{"formula": "cubic platinum ditelluride (PtTe2)", "sg": "#227", "xc": "HSE", "calculated minimum vertical band gap [eV]": 0.961, "measured": "PtTe2 (1T monolayer, P-3m1): band gap 0.51 eV (monolayer, film, scanning tunneling spectroscopy)"}
{"formula": "orthorhombic scandium orthovanadate (ScVO4)", "sg": "#63", "case": "fixed AlVO4 cell", "xc": "r²SCAN0", "calculated minimum vertical band gap [eV]": 5.529, "measured": "unstrained ScVO4 (I41/amd): optical gap 3.49 eV (77 K, lowest band of the luminescence excitation spectrum)"}
{"formula": "RbLaAu2Br6", "sg": "R3", "case": "on the lattice of RbLaIn2Br6", "xc": "evGW@r²SCAN", "calculated minimum vertical band gap [eV]": 4.655}
{"formula": "rhombohedral BiCl6CsCu2", "sg": "#148", "case": "P = 1.5 GPa", "xc": "DD-RSH-CAM", "calculated minimum vertical band gap [eV]": 5.710}
{"formula": "tetragonal beryllium monoxide (BeO)", "sg": "#136", "case": "biaxial ε∥ = +1.5%, (110) plane", "xc": "HSE", "calculated minimum vertical band gap [eV]": 8.898, "measured": "unstrained BeO (wurtzite, P63mc): band gap 10.6 eV"}
{"formula": "cassiterite (tin(IV) oxide)", "case": "biaxial ε∥ = +2.4%, (110) plane", "xc": "HISS", "calculated minimum vertical band gap [eV]": 3.476, "measured": "SnO2 (P42/mnm): band gap 3.5 eV (n-type electrode)"}
{"formula": "rhombohedral AuLaO2", "sg": "#166", "case": "P = 4 GPa", "xc": "vdW-DF-C09", "calculated minimum vertical band gap [eV]": 2.619}
{"formula": "trigonal Al3As2B3P4", "sg": "#156", "xc": "HSEsol", "calculated minimum vertical band gap [eV]": 1.490}
{"formula": "orthorhombic ClI2Li3", "sg": "#44", "case": "under biaxial strain of +1.5% in the (001) plane, other dimensions fixed", "xc": "r²SCAN+D3(BJ)", "calculated minimum vertical band gap [eV]": 4.814}
{"formula": "monoclinic GeO6SiSr2", "sg": "#4", "xc": "PBE0", "calculated minimum vertical band gap [eV]": 6.695}
{"formula": "rhombohedral MgPb2SnTe4", "sg": "#160", "case": "biaxial ε∥ = -1%, (11-20) plane", "xc": "DFT-LDA", "remark": "doubtful: the gap is so narrow that the bands may be crossed or inverted", "calculated minimum vertical band gap [eV]": 0.444}
{"formula": "tetragonal AsRbZn", "sg": "#129", "xc": "r²SCAN0", "calculated minimum vertical band gap [eV]": 1.557}